DFT-r2SCAN predicts that TaCu in P-6m2 has a density of states N(E) averaged over approximately E_F ± 0.2 eV of 0.582 states/eV per atom and a mean Fermi velocity ⟨v_F⟩ of 5.114 10⁵ m/s.
Measurements on NiFe (alloy, Fm-3m) find an ordered moment of 2.6 μB (for Fe, neutron diffuse scattering). MS2 predicts that L10 NiFe in #123 has a density of states N(E) averaged over approximately E_F ± 0.2 eV of 0.641 states/eV per atom, a mean Fermi velocity ⟨v_F⟩ of 4.916 10⁵ m/s, a spin polarization near E_F of -49.49 % and a largest atomic spin magnetic moment of 2.787 μB.
DFT-PBEsol predicts that Cu2Ag2Co in #160 has a density of states N(E) averaged over approximately E_F ± 0.2 eV of 0.617 states/eV per atom, a spin polarization near E_F of -52.41 % and a largest atomic spin magnetic moment of 1.655 μB.
DFT-PBE gives Co2Ru in #164 (remark: not the ground state) a density of states N(E) averaged over approximately E_F ± 0.2 eV of 1.392 states/eV per atom, a mean Fermi velocity ⟨v_F⟩ of 3.335 10⁵ m/s, a spin polarization near E_F of -25.57 % and a largest atomic spin magnetic moment of 1.518 μB.
DFT-PBE gives PtPdGeSi in #6 a density of states N(E) averaged over approximately E_F ± 0.2 eV of 0.256 states/eV per atom.
DFT-PBEsol gives TlYCdN2 in Pmm2 a density of states N(E) averaged over approximately E_F ± 0.2 eV of 0.045 states/eV per atom.
LAK gives TeSe in P4/mmm (-2.25% uniaxial strain along [110], other dimensions held) a density of states N(E) averaged over approximately E_F ± 0.2 eV of 0.542 states/eV per atom and a mean Fermi velocity ⟨v_F⟩ of 14.02 10⁵ m/s.
DFT-PBEsol predicts that CCr2 in #164 has a density of states N(E) averaged over approximately E_F ± 0.2 eV of 0.724 states/eV per atom and a mean Fermi velocity ⟨v_F⟩ of 3.787 10⁵ m/s.
DFT-PBEsol predicts that Sn5C3 in #6 (at 3 GPa) has a density of states N(E) averaged over approximately E_F ± 0.2 eV of 0.340 states/eV per atom.
Experimentally, AlAs (F-43m) has a shear modulus of 42.4 GPa, a Young's modulus of 116 GPa and a longitudinal speed of sound of 5.7 km/s (approximate, derived from GaAs/AlAs superlattice line frequencies with elastic model, along growth axis, Raman folded acoustic phonons). Experimentally, AlAs (zincblende, F-43m) has a Poisson's ratio of 0.3. DFT-PBE gives rock-salt AlAs in #225 a density of states N(E) averaged over approximately E_F ± 0.2 eV of 0.417 states/eV per atom, a mean Fermi velocity ⟨v_F⟩ of 7.411 10⁵ m/s, a Hill-averaged shear modulus G_H of 33.19 GPa, a VRH Young's modulus of 87.78 GPa, a ν (Hill average) of 0.322 and a polycrystalline longitudinal elastic wave velocity v_l of 5.283 km s⁻¹.
DFT-r2SCAN gives PbSn in R-3m a density of states N(E) averaged over approximately E_F ± 0.2 eV of 0.501 states/eV per atom, a mean Fermi velocity ⟨v_F⟩ of 13.61 10⁵ m/s and a relative energy E_rel (reference: I-4m2 structure) of 8.32 meV/atom.
Experimentally, MnCuAs (Pnma) has an ordered moment of 4.3 μB (for Mn, give or take 0.2, at 6 K, by neutron diffraction, on a single crystal of Cu₀.₉₈Mn₀.₉₆As). DFT-r2SCAN predicts that MnCuAs in #25 has a density of states N(E) averaged over approximately E_F ± 0.2 eV of 0.413 states/eV per atom, a spin polarization near E_F of -6.85 % and a largest atomic spin magnetic moment of 3.646 μB.